Crystal; Symmetry; System; Theory; Calculated direct gap E_g,dir [eV]; experimental value
GeSiN2O; P2_1; -; DFT-PBEsol; 3.814; -
SnGeO4; P21/c; (010) surface, 4.9 Å film; HSE06@PBE; 2.790; -
4H-SiC; P63mc; (10-10) surface, 5.4 Å film, hydrogen-capped; BLYP; 3.417; bulk SiC (3C, F-43m): smallest direct gap = 6.0 eV (298 K)
wurtzite CdTe; P63mc; -; HSE06@PBE; 1.290; CdTe (P63mc): band gap = 1.47 eV (film, UV-Vis absorption)
NaNO2; Imm2; (010) surface, 5.5 Å film; HSE06@PBE; 4.539; bulk NaNO2 (Imm2): optical gap = 3.14 eV (293 K)
(11-20) ordered Mg0.5Zn0.5S0.5Se0.5 surface; P3m1; 12.1 Å slab; DFT (LDA); 2.134; -
Si2CN4; Aea2; (100) surface, 5.5 Å film; PBE0@PBE; 5.798; -
HfNF; Pmn21; (100) surface, 6.6 Å film; DFT-PBEsol; 2.165; -
(010) TiGeO4 surface; Cmmm; 9.6 Å slab; r2SCAN+rVV10; 1.126; -
(11-20) ordered Mg0.8Cd0.2S surface; R3m; 8.1 Å slab; revTPSS; 2.879; -
(110) ordered Sn0.25Si0.75 surface; C2/m; 3.9 Å film with H-terminated surfaces; DFT-PBE; 3.541; -
1T-HfSe2; -; 2D slab, 1L nanosheet; r2SCAN+rVV10; 1.784; bulk HfSe2 (1T, P-3m1): smallest direct gap = 2.02 eV (reflectivity)
stishovite (SiO2); P42/mnm; (110) surface, 11.9 Å film; HSE06@PBE; 6.075; bulk SiO2 (P42/mnm): optical gap = 8.75 eV (single crystal, 290 K, optical absorption threshold)
wurtzite InN; P63mc; (10-10) surface, 6.2 Å film; DFT-PBE; 0.627; bulk InN (wurtzite, P63mc): band gap = 0.69 eV (298 K)
hexagonal diamond Si; P63/mmc; (11-20) surface, 9.6 Å film, hydrogen-capped; HSE06@PBE; 2.256; bulk Si (Fd-3m): smallest direct gap = 3.38 eV (298 K, approximate, transition at zone centre, electromodulation reflectance)
(11-20) 2H-GaAs surface; -; 12.0 Å slab; PBE+D4; 1.157; bulk GaAs (F-43m): band gap = 1.43 eV (bulk)